Simulation summary

SCAN gives rutile-type zirconium oxide a calculated bandgap energy of 4.13 eV. As measured, ZrO2 (phase not stated) has a band gap of 5.6 eV (nominal reported gap).

r²SCAN gives ordered Sn<sub>0.5</sub>Si<sub>0.5</sub>O<sub>2</sub> in Pmn2<sub>1</sub> (biaxially strained by +1% in the (001) plane, cell otherwise fixed) a calculated bandgap energy of 2.20 eV.

r²SCAN gives Mg<sub>2</sub>ZnO<sub>3</sub> in P-3m1 (+2.4% isotropic strain within the (0001) plane) a calculated bandgap energy of 3.69 eV.

r²SCAN gives In<sub>2</sub>GaAlAs<sub>2</sub>P<sub>2</sub> in Pmm2 (shear strain of +4.5% between the [100] and [010] directions) a calculated bandgap energy of 1.28 eV.

HSE06@PBE predicts that tetragonal rutile stannic oxide has a calculated bandgap energy of 2.72 eV. Measurements on it find a band gap of 3.8 eV (rutile, powder, UV-vis-NIR diffuse reflectance).

GGA-PBEsol gives PdNiSi<sub>2</sub> in Pmc2<sub>1</sub> (uniaxial strain ε = +1% along [001]) a calculated bandgap energy of 0.00 eV.

HSE predicts that Cd<sub>3</sub>Sb<sub>2</sub> in Pn-3m has a calculated bandgap energy of 0.00 eV.

TPSS gives GaAlN2 in P3m1 (+1% uniaxial strain along [0001]) a calculated bandgap energy of 2.60 eV.